KCuSe (#194) by DFT (r2SCAN) → density ρ 4.18 g/cm3, cohesive energy per atom 3.23 eV/atom
1T-NiTe₂ (#164), (0001) facet, no spin by r2SCAN+rVV10 → work function φ 4.71 eV [measured: work function 4.5 eV (single crystal, (0001) face, 300 K, low-energy cutoff in two-photon photoemission)]
MgWO₄·2H₂O (#14) by DFT (r2SCAN) → total magnetic moment per atom 0.00 μB/atom
BaPuN₂ (#166) by r2SCAN, with faces that PET-OMat relaxed and DFT didn't → nanoparticle formation energy at a size of 5 nm, from slabs relaxed only with a machine-learned interatomic potential -1.126 eV/atom
η2-CuAl (C2/m) by DFT (r2SCAN) → mean atomic volume 13.7 Å³ per atom [measured: volume 14.03 Å³/atom (diffraction)]
PdP₂ (#15) by HSE06+D3 → total magnetic moment per atom 0.00 μB/atom
KLiO (P4/nmm) by DFT (r2SCAN) → total magnetic moment per atom 0.00 μB/atom
tetradymite-type Bi2Te2Se (R-3m) by r2SCAN+D4 → density ρ 7.48 g/cm3, ΔE vs. competing phases -12 meV/atom [measured: density 8.08 g/cm³ (kawazulite, calculated from X-ray cell)]
LiAl(CO₃)₂ (#148), compare: mixture by PBE against the same mixture → ΔE_PBE vs. competing-phase mixture 1 meV/atom
Ru2IrP2 (P-3m1) by DFT (r2SCAN) → total magnetic moment per atom 0.00 μB/atom
MgPd₃ (#194) by DFT (r2SCAN) → mean atomic volume 15.3 Å³ per atom
Zn-doped CuGaO₂ (10^19.6 cm⁻³) grown at 600 °C with an anion share of 0.6 and a Cu share of 1 by our DFT code (r2SCAN) (remark: an upper limit) → base-10 logarithm of the compensating charge per cubic centimeter 12
CN|Si1Ge1Si1|F at −1.2% strain with 20×10¹² holes per cm² by DFT (r2SCAN) → band gap change due to the Stark effect -24 meV, gate bias (VG) -5.81 V, CET 1.80 nm
DyMgCo₃Ni (#160) by DFT (r2SCAN) (remark: 4f moments left out) → total magnetic moment per atom 0.70 μB/atom
PrMnSi (#129) by DFT (r2SCAN) → density ρ 5.78 g/cm3
ordered Hg₀.₅Cd₀.₅O (#194) by hybrid DFT (HSE06) → theoretical band-gap energy 1.93 eV
Cs₂CeB₆O₁₂ (#148) by hybrid DFT (HSE06) → theoretical Eg (direct) 4.11 eV
Be- and N-doped GaAs (N_Be = 10^15.5 cm⁻³, N_N = 10^18.2 cm⁻³, T_growth = 600 °C, anion share = 0.5) by our DFT code (r2SCAN) (remark: an upper limit) → base-10 logarithm of the compensating charge per cubic centimeter 12
SrPt₃ (#166), H interstitial by DFT (r2SCAN) → interstitial hydrogen binding energy -0.13 eV, volume change on inserting one H atom 5.1 Å³, change in total magnetization of the cell upon insertion of one H atom 0.00 μ_B
RbTa2PS2 (P63/mmc) by r2SCAN+rVV10 → total magnetic moment per atom 0.00 μB/atom
TmH2 (Fm-3m) by DFT (r2SCAN) → density ρ 8.78 g/cm3, N(EF) 0.191 per eV per atom [measured: density 8.61 g/cm³ (fluorite)]
BAs grown in a hydrogen ambient (10^−3 bar, 900 °C, anion share 0.25) with Be at a doping level of 10^18.5 cm⁻³ and given a post-growth anneal at 575 °C by VASP (PBEsol with hybrid band edges) → log₁₀(p/cm⁻³) 18.38, supersaturation (μ − μ_sat) -0.344 eV
Si: silicon with 1 Ga, 1 N and 2 H added, and 1 Si removed, structure 5301a1 by our DFT code (PBEsol) → energy difference ΔE with respect to the starting configuration 0.35 eV
(101̄2) twin grain boundary of ruthenium with two B impurity atoms by our DFT code (PBE) → γGB -0.265 J/m², strengthening/embrittling energy (positive if embrittling) 0.727 eV per solute, dilation perpendicular to the boundary plane 0.395 Å
Tb₃TlC (#221) by DFT (r2SCAN) (remark: 4f moments left out) → total magnetic moment per atom 0.00 μB/atom
Mg-doped GaSb (10^18.95 cm⁻³) grown at 700 °C with an anion share of 0.5 by VASP (PBEsol with hybrid band edges) → log₁₀(p/cm⁻³) 19.00, thermal ionisation energy of the acceptor 0.0102 eV, base-10 logarithm of the compensating charge per cubic centimeter 15.74, supersaturation (μ − μ_sat) -0.185 eV
SiC: 4H-SiC with 3 Si added and 2 C removed, structure 6f5b3b by our DFT code (PBEsol) → energy difference ΔE with respect to the starting configuration 0.72 eV
NASICON-type LiTi₂(PO₄)₃ by DFT (r2SCAN) → mean atomic volume 12.2 Å³ per atom [measured: volume 12.11 Å³/atom (diffraction)]
Sc₂AlF₉ (#164) by hybrid DFT (HSE06) → theoretical band-gap energy 8.98 eV
ZrNb (Pm-3m), (111) surface by DFT (r2SCAN) → surface formation energy 1.94 J/m²
Nb-doped MoS₂ (10^19.5 cm⁻³) grown at 1100 °C with an anion share of 0.7 by our DFT code (r2SCAN) (remark: an upper limit) → base-10 logarithm of the compensating charge per cubic centimeter 12
NaZrAsCl (#123) by r2SCAN+rVV10 → maximum local magnetic moment 0.29 μ_B, magnetisation μ0M 0.00 T, absolute spin polarisation at the Fermi level 0.0 %, energy by which FM order is favored over the best competing order -14 meV per magnetic atom